* VAu [P4/mmm], +1.5% uniaxial strain along [001]: SevenNet-l3i5 (machine-learned potential) E_strain 0.783 meV/atom, longitudinal stress in uniaxial tension (+) or compression (−) 1.110 GPa
* Co2AlSi2 [P-3m1]: HSE06 hybrid DFT atomic volume 12 Å³ per atom
* kotulskite (PdTe) [P63/mmc], +2.25% shear strain between [1-100] and [0001]: DFT (PBEsol) density of states N(E) averaged over approximately E_F ± 0.2 eV 0.475 states/eV per atom, avg. Fermi velocity v_F 5.982 10⁵ m/s, E_strain 0.523 meV/atom, stress in shear 0.458 GPa
* CaAu2SiSe4 [I222]: BLYP directional harmonic mean hole mass ⟨1/m_h*⟩⁻¹ 0.698 m_e
* Li3MgRe2Pd18 [I4mm]: N12 density of states N(E) averaged over approximately E_F ± 0.4 eV 0.974 states/eV per atom
* Rh6Pt [C2/m], under uniaxial strain of -0.8% in the [010] direction: r2SCAN meta-GGA distance from rhodium to the furthest atom in its first coordination sphere 2.743 Å, average transverse strain 0.261 %
* BaCuNiF6 [C2]: MS2 largest on-site spin moment 1.771 μB
* NaLaZr2O6 [P4/mmm], on the lattice of NaLaPb2O6: revTPSS calculated minimum direct energy gap 3.380 eV
* LaCu3P2 [P-3m1]: PET-OMat-S (machine-learned potential) elastic constant C11 186.6 GPa, elastic constant C12 82.78 GPa, elastic constant C13 66.65 GPa, elastic constant C33 163.9 GPa, elastic constant C44 15.98 GPa
* ordered Hg0.25Mg0.75S0.75Te0.25 [P3m1]: HSE06 hybrid DFT calculated minimum direct energy gap 0.958 eV
* BaAg2SnTeS2Se [P1]: r2SCAN meta-GGA formation enthalpy -0.8 eV per atom
* C29H23OP [Cc], at 1 GPa: PET-OMAD-S+D3(BJ) (machine-learned potential) atomic volume 9 Å³ per atom; vs measured: C29H23OP (Cc) at ambient pressure: volume = 10.57 Å³/atom (273 K, diffraction)
* Rh2Cu4Al [C2/m]: DFT (PBEsol) atomic volume 12 Å³ per atom
* rock-salt CdTe, under biaxial strain of +0.75% in the (111) plane: PET-MAD-S 1.6 (machine-learned potential) E_strain 0.886 meV/atom, average of the two in-plane principal stresses (tension taken as positive) 0.660 GPa
* TaFe [Pm-3m], ferromagnetic alignment: WC density of states N(E) averaged over approximately E_F ± 0.4 eV 0.803 states/eV per atom, spin polarization near the Fermi level 57.99 %, largest on-site spin moment 1.160 μB
* C4H12Br6O4Ta2 [P-1], at 0.5 GPa: rVV10 (remark: without LO-TO splitting) highest-frequency Γ mode without LO–TO splitting 3086 cm^-1
* Ba3Ga3Si2SbO14 [P321]: TASK calculated minimum direct energy gap 5.402 eV
* Ti4ZrS10 [P-3m1]: r²SCAN+D3(BJ) formation enthalpy -1.6 eV per atom
* KAlTe2 [P42/m], +3% biaxial strain in (001), no Poisson relaxation: r2SCAN meta-GGA conduction-band effective mass 0.76 m_e
* Sn3S4Se2, free-standing 2D crystal, both in-plane lattice constants changed by +0.75%: PBEsol+D3 electron affinity 5.2 eV
* Ga2Al3NP4 [R3m]: HSE06 hybrid DFT calculated minimum direct energy gap 1.080 eV
* NaRhF6 [R-3], +1% biaxial strain in the (0001) plane: WC total magnetic moment per atom 0.2 μ_B/atom
* BaMgF2 [R-3m]: DFT-LDA elastic constant C33 76.27 GPa, elastic constant C44 20.96 GPa, Poisson's ratio (Hill) 0.357, longitudinal acoustic velocity (polycrystalline average) 4.658 km/s, aggregate shear-wave velocity V_S 2.199 km/s, θ_D from elastic constants 262.5 K
* Ta2Zn2C [R-3m]: r2SCAN meta-GGA bulk modulus 143 GPa
* Mg2Cu [P-3m1]: DFT (PBEsol) density of states N(E) averaged over approximately E_F ± 0.2 eV 0.361 states/eV per atom
* Pb4Sn3Se2Te5 [R3m], under biaxial strain of -2.25% in the (0001) plane: HSE06 hybrid DFT calculated minimum direct energy gap 0.628 eV
* BaWSe3 [Pm-3m]: DFT (PBEsol) density of states N(E) averaged over approximately E_F ± 0.2 eV 0.529 states/eV per atom, VRH shear modulus G 29.30 GPa, isotropic Young's modulus in the Voigt–Reuss–Hill (VRH) scheme 78.96 GPa, elastic constant C11 126.1 GPa, elastic constant C12 66.47 GPa, elastic constant C44 28.96 GPa
* Bi2OS2 [P4/nmm], under biaxial strain of -2.25% in the (001) plane: MS2 calculated E_gap 1.0 eV; vs measured: unstrained Bi2OS2 (tetragonal layered, CeOBiS2 type, P4/nmm): band gap = 0.99 eV (powder, diffuse reflectance)
* Y3ZnN [P4/mmm]: DFT-LDA density of states N(E) averaged over approximately E_F ± 0.2 eV 1.042 states/eV per atom
* Ni6Ga2Cd [C2/m]: DFT (PBEsol) formation enthalpy -0.1 eV per atom
* Sc2InO [R-3m], at 1.5 GPa: r2SCAN meta-GGA atomic volume 17 Å³ per atom
* Pb2ZrO2Se2 [I4/mmm]: DFT (PBEsol) atomic volume 20 Å³ per atom